Calculated properties

Task: estimate the BEEF-vdW against the same mixture result for rhombohedral Cs1 H2 La2 S2 (R-3m) (compare: mixture).
Answer: BEEF-vdW energy relative to the mixture of competing phases 48 meV/atom

Q: What does our DFT code (LDA) give for the hydrogen-terminated (111) diamond surface?
A: The ΔE of the grafting reaction is 0.000 eV per site and the E_vac − E_CBM is -0.553 eV.

Task: estimate the a fit to the RPA's screening (on r²SCAN's bands) result for orthorhombic Al1 As5 Ga4 (Cmc2_1).
Answer: reciprocal screening length 1.19 Å⁻¹

Q: What does DD-r²SCANH with spin-orbit coupling give for CdI (C2/m)?
A: The calculated bandgap energy is 3.20 eV.

Task: estimate the r²SCAN result for cubic As1 S3 Y3 (Pm-3m).
Answer: crystallographic density Dx 4.15 g cm⁻³, decomposition energy (negative if stable) 136 meV/atom and E_coh per atom 5.54 eV/atom

Task: estimate the HSE06 result for monoclinic As1 Nb1 O5 (C2).
Answer: calculated bandgap energy 4.68 eV

Task: estimate the PBE result for the (001) facet of orthorhombic K2 Si12 Th5 (Immm).
Answer: E_vac − EF 1.67 eV

Q: What does r²SCAN give for rhombohedral B6 Hf2 W1 (R-3m)?
A: The crystallographic density Dx is 11.85 g cm⁻³, the decomposition energy (negative if stable) is 101 meV/atom, the E_coh per atom is 7.17 eV/atom and the D(EF) is 0.25 per eV per atom.

Q: What does r²SCAN give for the (210) surface of Y2RuAl (Fm-3m)?
A: The E_vac − EF is 3.05 eV.

Q: What does Tsu-Esaki tunnelling with the PBEsol/HSE06 barrier and PBEsol band mass give for the WC/HfO2/SiO2 interface model with HfO2 and SiO2 thicknesses of 2.6 and 0.4 nm, 1 Y in its cap plane and 2 N in its oxygen plane?
A: The log10(JG) is -5.76 A/cm².

Task: estimate the r²SCAN+D4 result for the (0001) facet of rhombohedral BN.
Answer: surface energy σ 0.17 J m-2

Task: estimate the DFT code (PBEsol) result for Si: silicon with 2 O and 1 S added, and 1 Si removed, in charge state +2, structure f2f748.
Answer: energy relative to the initial configuration -1.30 eV

Q: What does our DFT code (PBEsol) give for MoS2: monolayer MoS2 with 2 C and 2 H added, and 2 S removed, structure d21174?
A: The energy relative to the initial configuration is -0.22 eV.

Task: estimate the r²SCAN result for Lu2Co (I4/mcm).
Answer: ΔEf -0.08 eV/atom

Task: estimate the HSE06 result for orthorhombic Cd1 Cs1 Se3 Y1 (Cmcm).
Answer: calculated minimum direct band gap 3.11 eV
Experiment gives it an optical gap of 2.54 eV (for light along the 11.1 Å axis, at an unstated temperature, by optical absorption, on a single crystal).

Task: estimate the VASP (PBE, half hole) result for the dimer structure H3CO–Si(O)(O)–Si(NH)(O)–NH2 at an applied strain of +1.5%.
Answer: O 1s XPS peak shift 0.52 eV and left-atom Si 2p BE shift 2.97 eV